hybrid DFT (HSE06) run on ReBi4NaO10 (space group P-1, No. 2) finished: cell volume per atom = 14.3 Å^3/atom
DFT (r2SCAN) run on Rb2MgZn2Si2H10 (space group C2/c) finished: cell volume per atom = 15.6 Å^3/atom
DFT (r2SCAN) run on Ta2ZrMgO8 (space group C2/c, No. 15) finished: cell volume per atom = 11.5 Å^3/atom
DFT (r2SCAN) run on Al3Mn4 (space group C2/m, No. 12) finished: cell volume per atom = 14.4 Å^3/atom
DFT (r2SCAN) run on MgCu2SiSe2S2 (space group C2, No. 5) finished: cell volume per atom = 20.2 Å^3/atom
DFT (r2SCAN) run on Pd19Tl5 (space group Pmm2) finished: cell volume per atom = 16.3 Å^3/atom
r2SCAN+U run on NiTa2O6 (space group Pbcn) finished: cell volume per atom = 11.2 Å^3/atom; vs measured: NiTa2O6 (P42/mnm): volume 11.33 Å³/atom (diffraction)
DFT (r2SCAN) run on NaCl-type yttrium monosulfide finished: cell volume per atom = 21.1 Å^3/atom; vs measured: volume 20.65 Å³/atom (diffraction)
r2SCAN+rVV10 run on Se2S7 (space group P3_1, No. 144) finished: cell volume per atom = 29.1 Å^3/atom
DFT (r2SCAN) run on V2CuAg5O8 (space group P1, No. 1) finished: cell volume per atom = 13.9 Å^3/atom
DFT (r2SCAN) run on GaPd2AgSe4 (space group Pmmn, No. 59) finished: cell volume per atom = 21.1 Å^3/atom
r2SCAN+rVV10 run on Mo8Hg3Se16 (space group P-3m1, No. 164) finished: cell volume per atom = 22.3 Å^3/atom